Simulation summary

Crystal  Symmetry  System  Functional  Result  experiment
MgHgZn2O4  P3m1, no. 156  -  HSE03  calculated smallest direct gap 0.801 eV; hole mass (harmonic mean over directions) 0.954 m_e  -
AlInSi2S6  Cm, no. 8  -  HISS  calculated smallest direct gap 2.868 eV  -
Rb2PdF2Br2  Pmm2  -  GW (G0W0@PBEsol)  calculated smallest direct gap 3.791 eV  -
zinc telluride (ZnTe)  P6422, no. 181  -  GW (G0W0@r2SCAN)  calculated smallest direct gap 1.478 eV  ZnTe (F-43m): band gap = 2.2 eV (approximate)
hafnium diselenide (HfSe2)  R-3m, no. 166  at 1 GPa  HSE06+D3  calculated smallest direct gap 2.174 eV  HfSe2 (1T, P-3m1) at ambient pressure: smallest direct gap = 2.02 eV (reflectivity)
Ba2SrCaS4  P2/m  +1.5% uniaxial strain along [100]  DFT-r2SCAN  calculated smallest direct gap 2.577 eV  -
ScInAlN3  P3m1, no. 156  -1.5% uniaxial strain along [1-100]  TASK  calculated smallest direct gap 3.021 eV  -
SrCu2SiS4  I-42m, no. 121  +1.2% biaxial strain in the (001) plane  SOGGA  calculated smallest direct gap 1.253 eV  unstrained SrCu2SiS4 (P31): smallest direct gap = 3.4 eV (powder, diffuse reflectance)
BaSrTe2  R3m  -  DFT-PBEsol  calculated smallest direct gap 2.055 eV  -
CuPt-ordered GaAlAs2  -  at 0.5 GPa  DD-RSH-CAM  calculated smallest direct gap 1.806 eV  -
LuO2  C2/m, no. 12  -  DFT-HSE06  calculated smallest direct gap 5.947 eV  -
3R-tungsten disulfide  R3m, no. 160  +1.5% shear strain between [1-100] and [11-20]  DFT (LDA)  calculated smallest direct gap 1.910 eV  unstrained WS2 (3R, R3m): smallest direct gap = 2.06 eV (77 K, A exciton transition energy, exciton binding not added)